Computed values

Experiment gives MnPd2Sn (Fm-3m) an ordered moment of 4.2 μB (for Mn). Calculations on L21 MnPd₂Sn with MS2 yield a DOS near EF (about ±0.2 eV) of 0.398 states/eV per atom, a Fermi velocity averaged over the Fermi surface of 7.847 10⁵ m/s, a spin polarization near the Fermi level of -8.74 % and a largest atomic spin magnetic moment of 3.975 Bohr magnetons.

With r²SCAN, we obtain for TiAu4 in I4/m (+1% uniaxial strain along [100]) a DOS near EF (about ±0.2 eV) of 0.638 states/eV per atom.

With GGA-PBEsol, we obtain for SrCo₂SiGe in I4mm, #107 a DOS near EF (about ±0.2 eV) of 0.445 states/eV per atom, an isotropic shear modulus μ (Hill approximation) of 64.48 GPa, an isotropic Young's modulus in the Voigt–Reuss–Hill (VRH) scheme of 155.4 GPa, a second-order elastic constant C11 of 198.8 GPa, a second-order elastic constant C12 of 64.20 GPa and a second-order elastic constant C13 of 58.53 GPa.

With PBEsol+SOC, we obtain for UGe3 in Pm-3m a DOS near EF (about ±0.2 eV) of 1.193 states/eV per atom.

With DFT-LDA, we obtain for Sn4N2TeSe in P-6m2 (remark: doubtful) a DOS near EF (about ±0.2 eV) of 0.398 states/eV per atom.

With MS0, we obtain for Sc2InS in R-3m (+3% uniaxial strain along [1-100], other dimensions held) a DOS near EF (about ±0.2 eV) of 0.473 states/eV per atom and a Fermi velocity averaged over the Fermi surface of 4.127 10⁵ m/s.

With HSE, we obtain for TiVCSi in P3̄m1, #164 (uniaxially strained by -0.8% along [0001]) a DOS near EF (about ±0.2 eV) of 0.298 states/eV per atom, a total energy per atom referenced to zero strain of 0.825 meV/atom and a uniaxial stress σ (positive in tension) of -2.712 GPa.

Calculations on MoCo₅ intermetallic in Cmmm, #65 with mBEEF yield a DOS near EF (about ±0.2 eV) of 0.764 states/eV per atom, a spin polarization near the Fermi level of 1.97 % and a largest atomic spin magnetic moment of 1.659 Bohr magnetons.

Experimentally, unstrained Ni0.5Pt0.5 (alloy, Fm-3m) has an ordered moment of 0.28 μB (for Ni, magnetic diffuse neutron scattering). With HSE, we obtain for CuAu-type NiPt (+2.4% equibiaxial strain in (100)) a DOS near EF (about ±0.2 eV) of 0.373 states/eV per atom, a spin polarization near the Fermi level of -39.58 %, a largest atomic spin magnetic moment of 1.324 Bohr magnetons, a total energy per atom referenced to zero strain of 19.03 meV/atom and a mean in-plane stress (negative in compression) of 9.015 GPa.

Calculations on Pt₂CoAl₃ intermetallic in P4/mmm, #123 with r²SCAN yield a DOS near EF (about ±0.2 eV) of 0.496 states/eV per atom.

With vdW-DF, we obtain for ZrIr2Au in P4/mmm (+2% uniaxial strain along [001]) a DOS near EF (about ±0.2 eV) of 0.786 states/eV per atom and a Fermi velocity averaged over the Fermi surface of 3.325 10⁵ m/s.

With GGA-PBEsol, we obtain for TaAg₈ intermetallic in I4/mmm, #139 (at p = 6 GPa) a DOS near EF (about ±0.2 eV) of 0.385 states/eV per atom.

Calculations on CoPtCu₃Al₃ intermetallic in P4mm, #99 (cell parameters taken from CoPtNi₃Al₃) with MS2 yield a DOS near EF (about ±0.2 eV) of 0.248 states/eV per atom, a spin polarization near the Fermi level of 8.84 % and a largest atomic spin magnetic moment of 0.758 Bohr magnetons.

With GGA-PBEsol, we obtain for Sc₄PdPt₂Ga intermetallic in R3̄m, #166 (uniaxially strained by +0.75% along [0001]) a DOS near EF (about ±0.2 eV) of 0.612 states/eV per atom, a total energy per atom referenced to zero strain of 0.440 meV/atom and a uniaxial stress σ (positive in tension) of 1.121 GPa.

Calculations on Ti3Au5 in P4/mmm (+2.25% shear strain between [001] and [100]) with mBEEF yield a DOS near EF (about ±0.2 eV) of 0.593 states/eV per atom, a spin polarization near the Fermi level of 28.93 % and a largest atomic spin magnetic moment of 0.807 Bohr magnetons.

With HSE12s, we obtain for YGa in Cmcm (-1% uniaxial strain along [100]) a DOS near EF (about ±0.2 eV) of 0.689 states/eV per atom, a Fermi velocity averaged over the Fermi surface of 3.404 10⁵ m/s, a total energy per atom referenced to zero strain of 0.740 meV/atom and a uniaxial stress σ (positive in tension) of -0.945 GPa.

Calculations on MnFe2Si in Fm-3m (+2% biaxial strain in the (001) plane, other dimensions held) with r²SCAN yield a DOS near EF (about ±0.2 eV) of 0.956 states/eV per atom, a Fermi velocity averaged over the Fermi surface of 3.052 10⁵ m/s, a spin polarization near the Fermi level of -45.71 % and a largest atomic spin magnetic moment of 2.722 Bohr magnetons.

Calculations on Rh₄CuAl₅ intermetallic in P4/mmm, #123 (+1.2% equibiaxial strain in (001)) with WC (remark: doubtful) yield a DOS near EF (about ±0.2 eV) of 0.290 states/eV per atom.

With r2SCAN-L, we obtain for AgZrNO in P4/mmm, #123 (at p = 2.5 GPa) a DOS near EF (about ±0.2 eV) of 0.239 states/eV per atom and a Fermi velocity averaged over the Fermi surface of 5.874 10⁵ m/s.

With r²SCAN, we obtain for PuGe3 in Pm-3m (remark: not the ground state) a DOS near EF (about ±0.2 eV) of 0.852 states/eV per atom, a Fermi velocity averaged over the Fermi surface of 3.797 10⁵ m/s, a spin polarization near the Fermi level of 34.68 % and a largest atomic spin magnetic moment of 4.959 Bohr magnetons.

With DFT-LDA, we obtain for Ru₃Ni intermetallic in Cmmm, #65 (cell parameters taken from Fe₃Ni) a DOS near EF (about ±0.2 eV) of 1.374 states/eV per atom and a Fermi velocity averaged over the Fermi surface of 3.149 10⁵ m/s.

With WC, we obtain for yttrium copper oxide (YCuO₃) in R3̄c, #167 a DOS near EF (about ±0.2 eV) of 0.244 states/eV per atom.

Calculations on Zr₃Ni₃Al₂Ga intermetallic in Amm2, #38 (cell parameters taken from Zr₃Pt₃Al₂Ga) with GGA-PBEsol yield a DOS near EF (about ±0.2 eV) of 0.546 states/eV per atom.

With BEEF-vdW, we obtain for CrPt₄Ag₃ intermetallic in I4/mmm, #139 a DOS near EF (about ±0.2 eV) of 0.581 states/eV per atom, a spin polarization near the Fermi level of 20.09 % and a largest atomic spin magnetic moment of 2.887 Bohr magnetons.